BrCl2Cu2HgI (P1, No. 1), +0.8% biaxial strain in the (001) plane by PBEsol => volume per atom 26.6 A^3/atom
HgIn4SSb4 (R3m, No. 160) by CHGNet 0.3.0 (machine-learned potential) => volume per atom 34.4 A^3/atom
BMg2Pt4Sc2 (I4/mmm, No. 139) by HSE06 => volume per atom 16.2 A^3/atom
zircon-type yttrium orthovanadate, at 1.5 GPa by PET-OMAD-S+D3(BJ) (machine-learned potential) => volume per atom 12.8 A^3/atom; vs experiment: YVO4 (I41/amd) at ambient pressure: volume 13.28 Å³/atom (diffraction)
Co4ScTi (F-43m, No. 216) by SevenNet-0 (machine-learned potential) => volume per atom 12.8 A^3/atom
Co2Ga2InMn (I4/mmm, No. 139) by PBEsol => volume per atom 13.1 A^3/atom
SnGe3O8 (R-3) by r2SCAN => volume per atom 9.2 A^3/atom
As2CsMg4P (P4/mmm, No. 123), -2% biaxial strain in the (100) plane by vdW-DF3-opt1 => volume per atom 24.7 A^3/atom
CsRbOsO4 (I-4) by PBEsol => volume per atom 26.3 A^3/atom
CdLiRbS2 (I-4m2, No. 119) by r2SCAN => volume per atom 24.4 A^3/atom
L12 TiPt3 (Pm-3m), -1% uniaxial strain along [111] by r2SCAN => volume per atom 15.0 A^3/atom; vs experiment: unstrained TiPt3 (Pm-3m): volume 14.80 Å³/atom (diffraction)
beta-cristobalite SiO2 (I-42d), +4.5% biaxial strain in the (100) plane by PET-MAD-S 1.6+D3(BJ) (machine-learned potential) => volume per atom 16.1 A^3/atom; vs experiment: unstrained SiO2 (P3221): volume 12.56 Å³/atom (298 K, diffraction)
ZnHgS2 (Pmn21), -0.75% biaxial strain in the (001) plane by PBEsol => volume per atom 23.1 A^3/atom
HfS3Se5Sn3 (P3m1, No. 156) by rVV10 => volume per atom 25.5 A^3/atom
GeSi3 (P-4m2, No. 115), -1.5% biaxial strain in the (001) plane by PET-OMAD-S (machine-learned potential) => volume per atom 20.3 A^3/atom
MgS4TeZn4 (R3m, No. 160) by PBEsol => volume per atom 21.5 A^3/atom